Experiment gives YInO3 (P63cm) a band gap of 3.8 eV (powder, diffuse reflectance edge). According to WC, rhombohedral YInO3 (yttrium indate) [R32] has a calculated band gap Eg of 2.4 eV.

When CuZr (amorphous) is measured, the density is 7.3 g/cm³. At the PBEsol level, monoclinic CuZr [Cm] shows a cell parameter a of 6.409 Å, a unit-cell edge length b of 8.163 Å, a c-axis lattice parameter of 5.354 Å, a ρ of 7.606 g/cm^3, a mean nearest-neighbor separation of 2.616 Å and a β (conventional cell) of 105.2 °.

At the PET-MAD-S 1.6 (machine-learned potential) level, cubic MgPd [Pm-3m] (at the lattice parameters of MgAu) shows a bulk elastic modulus of 55 GPa.

According to PET-OMAD-S (machine-learned potential), Cu7Ga [P2/m] has a formation energy of 0.0 eV per atom.

At the PET-OMat-S (machine-learned potential) level, orthorhombic TaWRu2 [Pmmm] shows an arithmetic mean of the Voigt and Reuss shear moduli of 74.96 GPa and an E_Hill of 205.5 GPa.

At the MACE-MPA-0+D3(BJ) (machine-learned potential) level, rhombohedral AgAlPt3O8 [R3m] ((0001) biaxial strain, ε = -2%) shows a V/N of 12 Å³/atom.

According to PET-OMAD-S (machine-learned potential), tetragonal Nb5Sn3 [I4/mcm] has a bulk elastic modulus of 157 GPa.

At the PBE+D3(BJ) level, β-PbO [Pbcm] (+4.5% shear strain between [001] and [100]) (remark: doubtful) shows a directionally averaged hole effective mass (harmonic mean) of 2.389 m0.

According to PBE+D3(BJ), hexagonal Mo3ReS8 [P-6m2] (uniaxial [1-100] strain of -4.5%, laterally clamped) has an electronic density of states near the Fermi level (within about 0.4 eV) of 0.228 states/eV per atom, a total energy per atom referenced to zero strain of 23.62 meV atom⁻¹ and a uniaxial stress σ (positive in tension) of -10.51 GPa.

At the PBE+D3(BJ) level, W4Se5Te3 [Cm] (-0.8% biaxial strain in the (100) plane) shows a calculated lowest direct bandgap of 0.893 eV.

At the PBE+D3(BJ) level, W3NbS8 [P-6m2] (+1.5% biaxial strain in the (0001) plane) shows a total energy per atom referenced to zero strain of 6.596 meV atom⁻¹ and a mean biaxial stress (tension positive) of 4.066 GPa.

At the AM05 level, orthorhombic SrBiCuS3 [Cmcm] shows a min. optical phonon freq. at Γ (imag. as negative) of 43.54 cm⁻¹.

According to PBEsol, Fe3CoPdCu [Amm2] has a net magnetic moment μ of 1.7 μB/atom.

At the PBE+D3(BJ) level, CsK3Cl4 [R-3m] (-2.4% uniaxial strain along [11-20]) shows a directionally averaged hole effective mass (harmonic mean) of 1.861 m0.

At the MACE-MPA-0 (machine-learned potential) level, a two-dimensional (2D) nanosheet of SnGeSe2 (remark: without LO-TO splitting) shows a highest-frequency Γ mode without LO–TO splitting of 214 cm⁻¹.

At the PBE+D3(BJ) level, trigonal Ba2OSe [P3m1] shows a V/N of 35 Å³/atom.

At the PBE level, tetragonal CaCdTe2Se8 [I-4] (at 4 GPa) shows an electronic density of states near the Fermi level (within about 0.4 eV) of 0.460 states/eV per atom.

Experimentally, SnGe7 (alloy, Fd-3m) has a band gap of 0.46 eV (film, 295 K, photoluminescence peak). At the HSE03 level, trigonal SnGe7 [P3m1] shows a calculated band gap Eg of 0.0 eV.

At the PBE level, Sc2InN3 [Immm] shows a min. optical phonon freq. at Γ (imag. as negative) of 129.8 cm⁻¹.

In experiments on unstrained ZnGeN2 (orthorhombic, Pna21), the band gap is 3.3 eV. At the HSE06@PBE level, orthorhombic zinc germanium dinitride [Pna21] (uniaxially strained by +3% along [010]) shows a calculated band gap Eg of 2.9 eV.

At the r2SCAN level, rhombohedral InGaNAs [R3m] (uniaxially strained by +1% along [0001]) shows an electronic density of states near the Fermi level (within about 0.2 eV) of 0.094 states/eV per atom.

At the HSE06@PBE level, tetragonal Sr3Hf2ZrO9 [P4/mmm] shows a calculated lowest direct bandgap of 5.721 eV.

At the PBEsol level, trigonal B2NP [P3m1] (uniaxially strained by +0.5% along [1-100]) shows a min. optical phonon freq. at Γ (imag. as negative) of 265.5 cm⁻¹.

According to rSCAN, Ti2Hf3Nb2C7 [Imm2] (at 20 GPa) has a V/N of 11 Å³/atom.